crystal, space group, system, functional, remark, result, measured
In2Al2NP3, Amm2, "biaxial ε_∥ = -4.5%, (001) plane", GGA-PBEsol, without LO-TO splitting, highest Γ-point phonon frequency 603 cm^-1, -
Mg2ZnN2, I4/mmm, -1% uniaxial strain along [100], HSE, -, computed band-gap energy 1.20 eV, -
Ga3NPSb, P3m1, -, GGA-PBEsol, -, compression modulus 76 GPa, -
SrCaAuSb, F-43m, -0.75% uniaxial strain along [100], LDA, -, volume 26.2 Å³/atom, -
LiNiBr4, I-4, -, r²SCAN, -, volume 30.4 Å³/atom, -
CaZr2SO8, Cmmm, -, MACE-MPA-0 (machine-learned potential), without LO-TO splitting, highest Γ-point phonon frequency 734 cm^-1, -
Ti6BSi2, P-62m, -, OFR2, -, volume 14.4 Å³/atom, volume = 14.86 Å³/atom (diffraction)
Sb4Se3, R-3m, at 3 GPa, LDA, -, volume 25.3 Å³/atom, -
BaSrCa2O2Te2, P3m1, "biaxial ε_∥ = +3.6%, (0001) plane", HSE, -, computed band-gap energy 3.19 eV, -
LiMgP, R-3m, -, PBEsol+D3(BJ), -, compression modulus 57 GPa, -
Mn2RhB2, Cmmm, +1.5% shear strain between [010] and [001], HSE, -, N(E) within ~0.2 eV of E_F 0.219 states/eV per atom; spin polarization near the Fermi level 36.56 %; largest single-site spin moment (m_max) 3.775 Bohr magnetons; E_strain 1.016 meV atom⁻¹; shearing stress 2.027 GPa, -
Al6N4PAs, P3m1, -, PET-OMAD-S (machine-learned potential), -, elastic constant C44 29.77 GPa; Poisson's ratio ν_H in the Hill approximation 0.359; empirical-model Hv 5.713 GPa; longitudinal acoustic velocity (polycrystalline average) 7.162 km/s; transverse wave speed c_T in a polycrystalline solid 3.362 km/s; θ_D^el 474.5 K, -
HfSiC2, Cm, -, r2SCAN-L, doubtful: it includes the strain energy of another functional's geometry, E_f -0.18 eV atom⁻¹, -
IrAgCu3, Cm, "biaxial ε_∥ = +1.2%, (001) plane", r²SCAN, without LO-TO splitting, highest Γ-point phonon frequency 244 cm^-1, -
wurtzite BP, -, "biaxial ε_∥ = +0.75%, (11-20) plane", LDA, without LO-TO splitting, highest Γ-point phonon frequency 809 cm^-1, "unstrained BP (zinc blende, F-43m): highest zone-centre phonon = 794 cm⁻¹ (300 K, Raman scattering)"
SrCaAg4S4, C2/m, -, PET-OMAD-S+D3(BJ) (machine-learned potential), without LO-TO splitting, highest Γ-point phonon frequency 290 cm^-1, -
Mo3PtGeSi3, P4mm, -, AM05, doubtful: it includes the strain energy of another functional's geometry, E_f -0.26 eV atom⁻¹, -
La4SeS3F4, Fmm2, -, r2SCAN+D3(BJ), -, hole effective mass (harmonic mean over directions) 0.671 m0, -
Mg3MoP4, Pmn21, -, HSE, -, E_f -0.31 eV atom⁻¹, -
SrAs2SeS3, P1, -, GGA-PBEsol, doubtful: it relaxed to a cell whose proportions differ from the given one's by over 8%, E_f -0.67 eV atom⁻¹, -
Hf2Al, P-62m, -, BLYP, -, softest optical mode frequency at q = 0 (negative if unstable) 91.08 cm^-1, -
MgZnS2, P-4m2, -, PET-OMAD-S+D3(BJ) (machine-learned potential), -, lattice thermal conductivity (κ_xx + κ_yy + κ_zz)/3 at 300 K 15.14 W/m-K; phonon thermal conductivity perpendicular to the c-axis at 300 K 16.38 W/m-K; lattice contribution to the c-axis thermal conductivity at 300 K 12.65 W/m-K; average κ_L at 300 K (isotopically pure) 15.68 W/m-K, -
WGe, P213, -3% uniaxial strain along [111], SevenNet-l3i5 (machine-learned potential), without LO-TO splitting, highest Γ-point phonon frequency 246 cm^-1, -
Cd2SnGeN4, I-4, -, AK13, -, effective mass of electrons 0.12 m0, -